Simulation summary

1. NbWSSe3 (space group P3m1), Ta substituting for W, 1 in 4: r2SCAN+D3(BJ) cell length a 3.370 Å, c-axis lattice parameter 12.72 Å, average nearest-neighbor distance at the 6-coordinate dopant site 2.571 Å, volumetric strain based on volume per atom 1.236 %
2. Ge3Si3N8 (space group No. 146): PBEsol cell length a 9.409 Å, c-axis lattice parameter 5.778 Å
3. Hg5STe4 (space group No. 160), chlorine-for-tellurium substitution (Cl_Te) (site 3 of 4), 25% Cl-doped: PBE cell length a 4.638 Å, average nearest-neighbor distance at the 4-coordinate dopant site 2.896 Å, volumetric strain based on volume per atom 0.433 %
4. FeTi2S4 (space group No. 12): PBEsol cell length a 12.23 Å, b-axis length 3.319 Å, c-axis lattice parameter 5.671 Å, density ρ 4.528 g/cm³, mean NN distance 2.294 Å, interaxial angle β in the conventional cell 117.0 deg [measured: a = 5.95, b = 3.421, c = 11.497 Å (monoclinic Cr3S4-type, 300 K, I12/m1 setting, powder X-ray diffraction, on the paper's own axes), density 3.95 g/cm³ (heideite)]
5. B5AlSb6 (space group No. 156), silicon-for-boron substitution (Si_B) (site 3 of 5), 1 of 20 replaced: PBEsol cell length a 3.782 Å, c-axis lattice parameter 19.10 Å, average nearest-neighbor distance at the 4-coordinate dopant site 2.515 Å, volumetric strain based on volume per atom 1.856 %
6. Sn2SeS3 (space group No. 164): PBE+D3(BJ) cell length a 7.421 Å, c-axis lattice parameter 5.872 Å, density ρ 4.892 g/cm³, mean NN distance 2.612 Å, mean interlayer distance 5.872 Å
7. BaAl4 (space group No. 139), silicon-for-aluminum substitution (Si_Al) (5-fold site), biaxial ε∥ = +1.5% on (001), doping level 1/20: LDA cell length a 4.544 Å, c-axis lattice parameter 10.94 Å, average nearest-neighbor distance at the 5-coordinate dopant site 2.604 Å, volumetric strain based on volume per atom -1.202 %
8. SnGe2SeTe2 (space group Cm): r²SCAN cell length a 7.860 Å, b-axis length 4.205 Å, c-axis lattice parameter 10.31 Å